Calculated properties

With optPBE-vdW, we obtain for Co3AgCu2 (space group P3m1, No. 156) (remark: doubtful: it includes the strain energy of another functional's geometry) a formation energy of 0.2 eV/atom.
Calculations on the (100) TaRuCo2 surface (space group I4/mmm, No. 139) (9.2 Å thin film) with LDA (VWN) yield a calculated band gap of 0.0 eV.
With HSE12, we obtain for substitutional Ti on the Zr site (TiZr) (site 1 of 2) in Zr3Ta4C7 (space group C2/m, No. 12) (sublattice concentration 1/9) a density of states within about 0.4 eV of the Fermi level of 0.198 states/eV per atom.
Experiment gives NaLiY2F8 (Cmcm) a = 10.383, b = 8.238, c = 6.995 Å (293 K, diffraction, on the paper's own axes). Calculations on NaLiY2F8 (space group Cmcm, No. 63) with DFT-HSE06 yield a lattice constant a of 10.50 Å, a lattice constant b of 8.293 Å and a lattice constant c of 7.045 Å.
Calculations on substitutional Ga on the Zn site (GaZn) in Fe3ZnAl4 (space group P4/mmm, No. 123) (sublattice concentration 1/4) with DFT-r2SCAN (remark: doubtful) yield a lattice constant a of 4.038 Å, a lattice constant c of 6.314 Å, a mean distance from the doped site to its 14 nearest neighbours of 2.803 Å and a change in volume per atom of 0.474 %.
With DFT-r2SCAN, we obtain for substitutional Se on the F site (SeF) (site 1 of 3) in Cs3YF6 (space group P-1, No. 2) (sublattice concentration 1/18) a net spin moment of the cell of 0.999 μB and a largest spin moment on one atom of 0.524 μB.
With MS2, we obtain for Mg2PbF6 (space group P-31m) a calculated widest gap near the Fermi level of 5.391 eV and a calculated gap between filled and empty levels of 5.391 eV.
With DFT-HSE06, we obtain for the (100) Zr2TiGe2 surface (space group P4/mbm, No. 127) (10.4 Å thin film) a work function of 3.5 eV.
Measurements on Y5Si3 (P63/mcm) find a = 8.403, c = 6.303 Å. Calculations on Y5Si3 (space group P63/mcm) with DFT-PBEsol yield a lattice constant a of 8.374 Å and a lattice constant c of 6.288 Å.
Calculations on Sc2ZnAl (space group P4/mmm, No. 123) with WC yield a density of states within about 0.4 eV of the Fermi level of 0.651 states/eV per atom.
Calculations on the (100) Hf2TiCrN4 surface (space group I-4m2, No. 119) (8.8 Å thin film) with SevenNet-0 (machine-learned potential) yield a surface energy of 1.1 J/m2.
Calculations on the (100) surface of Ca2SnS4 (space group Pbam) (17.6 Å film) with sX-LDA yield a calculated smallest direct gap of 1.297 eV.
With r2SCAN+SOC, we obtain for the (100) Zr3Ga5 surface (space group Cmcm, No. 63) (8.8 Å thin film) a work function of 3.9 eV.
With r2SCAN+D4, we obtain for the (100) Ag8Al surface (space group I4/mmm, No. 139) (17.1 Å thin film) (remark: doubtful) a density of states within about 0.2 eV of the Fermi level of 0.252 states/eV per atom.
Calculations on VMoSiGe3 (space group Cm, No. 8) with DFT-r2SCAN yield a density of states within about 0.4 eV of the Fermi level of 0.335 states/eV per atom, a shear modulus (Hill average) of 139.3 GPa, a Young's modulus (Hill average) of 328.0 GPa, an energy of mixing from VMoGe4 and VMoSi4 in the Cmme structure of 22.40 meV/atom, a Poisson's ratio (Hill average) of 0.177 and a longitudinal speed of sound in a polycrystal of 6.840 km/s.
Calculations on substitutional In on the Ga site (InGa) (site 3 of 3) in Ga3AlAs2Sb2 (space group Pm, No. 6) (sublattice concentration 1/12) with PBE0-1/3 yield a calculated widest gap near the Fermi level of 1.409 eV and a calculated gap between filled and empty levels of 1.409 eV.
With DFT (LDA), we obtain for MoIrO6 (space group P4/mnc, No. 128) a density of states within about 0.4 eV of the Fermi level of 0.417 states/eV per atom.
With DFT-r2SCAN, we obtain for HfSi (space group C2/c, No. 15) a density of states within about 0.4 eV of the Fermi level of 0.286 states/eV per atom, a shear modulus (Hill average) of 102.7 GPa, a Young's modulus (Hill average) of 253.9 GPa, a Poisson's ratio (Hill average) of 0.237, a longitudinal speed of sound in a polycrystal of 5.409 km/s and a transverse speed of sound in a polycrystal of 3.177 km/s.
With MACE-MPA-0 (machine-learned potential), we obtain for the (100) Cs2MgI4 surface (space group I4/mmm, No. 139) (11.6 Å thin film) a surface energy of 0.1 J/m2.
Calculations on the (11-20) HgZn3S3Te surface (space group P3m1, No. 156) (6.0 Å thin film) with DFT-PBEsol yield a calculated band gap of 1.7 eV.
With DFT-PBEsol, we obtain for the (001) WSi2O6 surface (space group C2/c, No. 15) (4.8 Å thin film) a density of states within about 0.2 eV of the Fermi level of 0.341 states/eV per atom.
Calculations on the (11-20) TaCu2 surface (space group P6/mmm, No. 191) (4.2 Å thin film) with r2SCAN+SOC yield a density of states within about 0.2 eV of the Fermi level of 1.080 states/eV per atom.
With TASK, we obtain for a neutral H interstitial in Na2ThF6 (space group P321) (27-atom cell) a net spin moment of the cell of 1 μB and a largest spin moment on one atom of 0.457 μB.
Experiment gives undoped SiP (Cmc21) a band gap of 1.71 eV. Calculations on a neutral Si vacancy in SiP (space group P-3m1) (36-atom cell) with DFT (LDA) yield a calculated widest gap near the Fermi level of 0.285 eV and a calculated gap between filled and empty levels of 0.000 eV.
With HSE06+D3(BJ), we obtain for a neutral S vacancy defect (VS) (site 4 of 4) in NbWS2Se2 (space group Cm, No. 8) (supercell size: 24 atoms, reference: pure elements) (remark: doubtful: it includes the strain energy of another functional's geometry) a formation energy of 4.4 eV.
With DFT-HSE06, we obtain for a neutral Mo-on-Hf antisite defect (MoHf) in HfMoSb4 (space group Cm, No. 8) (supercell size: 48 atoms, reference: pure elements) a formation energy of 1.8 eV.
Calculations on a thin film exposing the (110) face of TiV2Mo (ca. 9 Å thick, outermost titanium exchanged for hafnium) with HISS yield a density of states within about 0.2 eV of the Fermi level of 0.993 states/eV per atom.
Calculations on Ge2Si3C2 (space group R3m) with HISS yield a density of states within about 0.4 eV of the Fermi level of 0.069 states/eV per atom.
With DFT-HSE06, we obtain for substitutional Bi on the Hg site (BiHg) in AgCuHgSiSe4 (space group I-4, No. 82) (sublattice concentration 1/4) a calculated widest gap near the Fermi level of 0.418 eV and a calculated gap between filled and empty levels of 0.000 eV.
Calculations on the (100) Mg2HfO4 surface (space group C2/m, No. 12) (5.3 Å thin film) with rev-vdW-DF2 yield an electron affinity of 2.4 eV.
Calculations on substitutional Te on the Al site (TeAl) in pseudobrookite-type Al2TiO5 (sublattice concentration 1/12) with DD-r2SCANH yield a calculated gap between filled and empty levels of 2.760 eV, a net spin moment of the cell of 1 μB and a largest spin moment on one atom of 0.728 μB.
With DFT-HSE06, we obtain for the (110) surface of PbSn2SSe2 (space group I4/mmm) (14.8 Å film) a calculated smallest direct gap of 0.413 eV.